formula; symmetry; system; functional; computed band gap [eV]; measured
Hg3Mg3ZnSe7; R3; -; DD-r²SCANH; 2.00; -
YNiCuSi2; #119; -; r²SCAN+rVV10; 0.00; -
LaCu2BiO2S2; #99; -; DFT (LDA); 0.67; -
NaInTe2; I4/mcm; -; DFT (LDA); 0.43; -
Hf2ZrS4Te2; P3m1; -; hybrid DFT (HSE06); 0.00; -
PbSiGe2; #12; uniaxially strained by +3% along [010]; HSEsol; 0.00; -
LiO; #12; uniaxially strained by -2.4% along [010]; DFT-PBEsol; 2.55; unstrained LiO (P63/mmc): optical gap = 3.0 eV (powder, 295 K, UV/Vis diffuse reflectance)
Ti4IrPd; #123; -; hybrid DFT (HSE06); 0.00; -
Ga2AlNP2; #44; biaxially strained by -3% in the (001) plane, cell otherwise fixed; N12; 0.37; -
SiO2; C2; -2.4% biaxial strain in the (010) plane; GW (G0W0 from HSE06); 9.35; unstrained SiO2 (amorphous, fused silica): band gap = 9.0 eV (298 K)
La2CoNiSe6; #148; -; DFT (LDA); 0.00; -
WMo2Cr; Imm2; -; DFT (r2SCAN); 0.00; -